| compound | symmetry | system | experiment | method | remark | result |
|---|---|---|---|---|---|---|
| barite-type BaCrO₄ | - | - | volume = 15.38 Å³/atom (diffraction) | HSE06+D3 | - | volume 15 Å³/atom |
| spinel-type K₂Hg(CN)₄ | - | - | volume = 23.61 Å³/atom (diffraction) | r2SCANh | - | volume 24 Å³/atom |
| galena (PbS) | Fm-3m | on the r2SCAN+rVV10 structure | band gap = 0.4 eV (galena) | QSGW | - | calculated band gap 1.1 eV |
| body-centered cubic Ta | - | - | cohesive energy = 8.089 eV per atom (0 K) | DFT (r2SCAN) | - | cohesive energy 7.96 eV per atom |
| rock-salt BaSe | Fm-3m | - | zone-centre TO phonon = 100 cm⁻¹ | optB86b-vdW | - | TO phonon at Γ 109 cm⁻¹ |
| berthierite (FeSb₂S₄) | - | - | volume = 21.65 Å³/atom (diffraction) | HSE06+D3 | D3 may have made this false | volume 21 Å³/atom |
| rutile IrO₂ | - | - | formation enthalpy = -249.4 kJ/mol | DFT (PBEsol) | - | formation energy -0.9 eV/atom |
| InP | - | - | refractive index = 3.4 (zincblende, 300 K) | DFT (r2SCAN) | of the electrons alone, at long wavelengths | refractive index 3.12; birefringence 0.000 |
| cubic Sr₂AlNbO₆ | Fm-3m, No. 225 | - | a = 7.779 Å (295 K, X-ray powder diffraction) | HSEsol | - | lattice constant a 7.714 Å |
| chalcopyrite-type ZnGeP₂ | - | - | smallest direct gap = 2.39 eV (300 K, reflectance spectra) | revPBE | - | calculated least direct gap 1.12 eV |
| triclinic Pb₂V₂O₅(SeO₃)₂ | P-1, No. 2 | on the r2SCAN structure | Pb2V2O5(SeO3)2 (triclinic): band gap = 2.39 eV | r2SCAN0 | - | calculated band gap 4.6 eV |
| rock-salt LiH | - | - | zone-centre TO phonon = 584 cm⁻¹ (table mostly at 300 K) | vdW-DF3-opt2 | - | TO phonon at Γ 589 cm⁻¹ |
| Bi3FeMo2O12 | C2/c | - | - | PBE0 | - | calculated least direct gap 4.41 eV |
| C14 NbMn₂ | - | - | - | PBE0 | in its own antiferromagnetic order | net magnetic moment 0.0 μB/atom |
| MnNi | P4/mmm | - | - | revTPSS | in its own antiferromagnetic order | net magnetic moment 0.0 μB/atom |
| hexagonal perovskite Ba₅Nb₄O₁₅ | - | - | volume = 14.28 Å³/atom (298 K, diffraction) | LAK | - | volume 15 Å³/atom |